Q: What does LAK give for MoSTe (P3m1) (+1.5% (0001) biaxial strain)?
A: The mean density of states in a window of roughly ±0.4 eV centred on E_F is 0.113 states/eV per atom.

Task: estimate the optB88-vdW result for InGaSe₂Te (Cm).
Answer: mean density of states in a window of roughly ±0.2 eV centred on E_F 0.206 states/eV per atom

Task: estimate the DFT-PBEsol result for LiCuI₂ (Pmn2₁).
Answer: average volume per atom 28.7 Å³ per atom

Task: estimate the DFT-PBEsol result for Mg₃Pb₃Zn₂S₈ (C2/m) (remark: doubtful: the cell isn't fully relaxed).
Answer: formation energy -0.84 eV per atom

Q: What does DFT-PBE give for AgCuAl₂S₄ (I-4)?
A: The hole effective mass (harmonic mean over directions) is 0.865 mₑ, the G_VRH is 27.26 GPa, the Hill Young's modulus E_H is 72.59 GPa, the elastic modulus C11 is 94.92 GPa and the elastic modulus C12 is 58.65 GPa.

Task: estimate the DFT-PBE result for LaBaAlTiO₆ (F-43m).
Answer: computed lowest direct bandgap 2.816 eV

Q: What does DFT (LDA) give for ordered Mg₀.₂₅Zn₀.₇₅O (P3m1) ((0001) in-plane biaxial strain of +2%, no out-of-plane cell relaxation)?
A: The hole effective mass (harmonic mean over directions) is 0.581 mₑ, the energy relative to the unstrained structure is 9.405 meV atom⁻¹ and the mean biaxial stress (tension positive) is 6.247 GPa.

Q: What does PBEsol+D3 give for Ga₂AlN₃ (P3m1) (under an applied pressure of 9 GPa)?
A: The computed lowest direct bandgap is 2.710 eV.
As measured, Ga2AlN3 (alloy, P63mc) has a band gap of 4.09 eV (film, photoluminescence peak).

Task: estimate the HSE06@PBE result for ordered ZnSe₀.₅Te₀.₅ (R3m) (+3% [0001] uniaxial strain).
Answer: computed band-gap energy 1.22 eV
When unstrained ZnSe0.5Te0.5 (alloy, F-43m) is measured, the band gap is 2.3 eV.

Q: What does DFT-PBE give for ordered Zr₀.₇₅Hf₀.₂₅O₂ (Amm2) (-1% [100] uniaxial strain)?
A: The maximum first-shell Zr–neighbour separation r_max is 2.085 Å and the mean transverse normal strain is 0.357 %.

Task: estimate the PET-OMat-S+D3(BJ) (machine-learned potential) result for a nanosheet of Bi₂Te₂Se (under an in-plane biaxial strain of -1%) (remark: without LO-TO splitting).
Answer: top zone-centre optical mode 172 cm-1

Q: What does DFT-PBE give for SiO₂ (P6₃22) ((11-20) in-plane biaxial strain of +1.5%, no out-of-plane cell relaxation)?
A: The energy relative to the unstrained structure is 4.041 meV atom⁻¹ and the mean biaxial stress (tension positive) is 2.649 GPa.

Q: What does PBE+D3(BJ) give for a nanosheet of ordered GaSe₀.₅S₀.₅ (remark: doubtful)?
A: The electron affinity χ is 3.98 eV.

Q: What does PET-OMat-S+D3(BJ) (machine-learned potential) give for YInAlN₃ (C2/m) (remark: without LO-TO splitting)?
A: The top zone-centre optical mode is 626 cm-1.

Q: What does PET-OMAD-S (machine-learned potential) give for CSi3 (R3)?
A: The average volume per atom is 14.5 Å³ per atom.

Q: What does DFT-r2SCAN give for AgCo₂Al₃ (P2/m)?
A: The mean Co-site bond distance (CN = 12) is 2.640 Å.